First-principles data

| Crystal | Symmetry | System | Theory | Computed band gap [eV] | observed |
|---|---|---|---|---|---|
| TlBa2SbO6 | #225 | biaxially strained by -1.5% in the (001) plane | PBEsol | 0.00 | - |
| MoZr2Ge6 | #21 | - | PBEsol | 0.00 | - |
| ordered In0.75Ga0.25Te0.25Se0.75 | #6 | ordering with Pm symmetry, 39% of pairs unlike | rMGGAC | 1.19 | - |
| Ni2PdLu3 | #123 | (100) in-plane biaxial strain of +2%, no out-of-plane cell relaxation | WC | 0.00 | - |
| C6H4BrNO2 | #1 | pressure: 2 GPa | HSE06+D3 | 4.08 | - |
| Rb2FeF5 | P4/mmm | - | HSE06 | 4.79 | - |
| ZnSnPb2Te4 | #123 | - | vdW-DF-C09 | 0.00 | - |
| boron nitride (BN) | #42 | - | HSE06 | 4.62 | BN (phase not stated): band gap = 6.0 eV |
| ordered Cd0.25Zn0.75O | #8 | lattice parameters set to MgZn3O4 values | r²SCAN | 0.84 | Cd0.25Zn0.75O (alloy, P63mc): band gap = 2.46 eV (film, near-band-edge luminescence) |
| InGa5P2Sb4 | P3m1 | at 1 GPa | MS2 | 0.00 | - |
| PdSBr | #12 | biaxially strained by +3% in the (001) plane | rev-vdW-DF2 | 0.48 | - |
| BaNb2O6 | Pmma | +1.6% biaxial strain in the (010) plane, other dimensions held | HSE06 | 3.17 | unstrained BaNb2O6 (C2221): band gap = 3.77 eV (powder, diffuse reflectance) |